Computed values

Mg₂MnI₆ in C2/m, fixed Mg₂CaI₆ cell / DSH / net magnetic moment 0.6 μB/atom
MnCoNi₃ in Cm / LDA / net magnetic moment 0.9 μB/atom
MgMnNi4Au2N2 in I4/mmm / r2SCAN (remark: not the ground state) / net magnetic moment 0.4 μB/atom
Y₂Mn₃RuSi₄ in C222 / HISS / net magnetic moment 1.3 μB/atom
KCoO₂ in P4/nmm, +2% isotropic strain within the (001) plane / LDA+U (remark: not the ground state) / net magnetic moment 1.0 μB/atom
PdNi₂AgCu₂ in Cmmm / PBEsol+SOC / net magnetic moment 0.1 μB/atom
Mn₂Fe₄Al₃Sn₃ in Imm2 / AM05 / net magnetic moment 1.0 μB/atom
Ba2CoGe in Cm / PBEsol (remark: doubtful) / net magnetic moment 0.1 μB/atom
Ca₅VO₆ in C2/m, uniaxial strain ε = -1% along [010] / r²SCAN+D3(BJ) (remark: not the ground state) / net magnetic moment 0.2 μB/atom
MnFeSe₂ in P4̄m2 / r²SCAN+rVV10 / net magnetic moment 1.0 μB/atom
Mn₃ZnO₄ in P4̄3m / HISS (remark: not the ground state) / net magnetic moment 1.9 μB/atom
ScTiZn₄Al₂ in P4/mmm / r²SCAN+rVV10 / net magnetic moment 0.1 μB/atom
Ti4Cd3 in P6/mmm, on the lattice of Ti4In3 / r2SCAN / net magnetic moment 0.2 μB/atom
Mn₄Al₃Si in P4/mmm, under biaxial strain of +2.25% in the (001) plane, other dimensions fixed / PBEsol+SOC / net magnetic moment 0.8 μB/atom
Ba₂CoIr₃Cu₂ in Pm / HSE06 / net magnetic moment 0.3 μB/atom
CoCuAg₈ in Cmmm, fixed CoCuPt₈ cell / HSE06 / net magnetic moment 0.2 μB/atom
NiGa₂Se₄ in I4̄ / PBEsol / net magnetic moment 0.2 μB/atom
L12 CrPd₃ / HSE06 (remark: not the ground state) / net magnetic moment 0.9 μB/atom
L10 CoPt in P4/mmm, +2.4% uniaxial deformation along [110], cell otherwise fixed / HSE06 / net magnetic moment 1.3 μB/atom; vs expt.: unstrained CoPt (P4/mmm): net moment 1.2 μB/atom
Mo₆CoCu in Pm3̄ / BLYP / net magnetic moment 0.1 μB/atom
CoNi₅ in P4/mmm, uniaxial strain ε = +0.8% along [110] / HSE03 (remark: doubtful: the cell isn't fully relaxed) / net magnetic moment 1.1 μB/atom
WFe2 in Fd-3m / r²SCAN+SOC / net magnetic moment 1.6 μB/atom
GdYIr3Ga in R3m, at 12 GPa / PBEsol / net magnetic moment 1.2 μB/atom
FeBe₃ in P4/mmm, uniaxial strain ε = -1.6% along [110] / HSE06 (remark: not the ground state; doubtful: it relaxed to a cell whose proportions differ from the given one's by over 8%) / net magnetic moment 0.0 μB/atom
ordered Ti₀.₅Hf₀.₅Zn₂ in F4̄3m, fixed TiNbZn₄ cell / LDA / net magnetic moment 0.2 μB/atom
M'-GdTaO₄, [010]–[100] shear strain: +3% / PBEsol / net magnetic moment 1.2 μB/atom; vs expt.: unstrained GdTaO4 (C2/c): saturation moment per atom 1.147 μB (powder, saturating magnetisation at 2 K and 9 T)
CoPd₃ in P4/mmm, -1% isotropic strain within the (001) plane / SOGGA / net magnetic moment 0.7 μB/atom; vs expt.: unstrained CoPd3 (alloy, Fm-3m): saturation moment per atom 0.85 μB (magnetic induction)
CaIrRhO₆ in P312 / MS-PBEl / net magnetic moment 0.2 μB/atom
Sr2Fe2OSe2F2 in I4/mmm / LDA / net magnetic moment 0.9 μB/atom
Fe2RuIn3 in P4/mmm / LDA / net magnetic moment 0.6 μB/atom
Cs₂BaMnBr₆ in P3̄m1 / rSCAN / net magnetic moment 0.5 μB/atom
Ni2CuIn in P4/mmm, on the lattice of Pd2CuIn / r2SCAN / net magnetic moment 0.0 μB/atom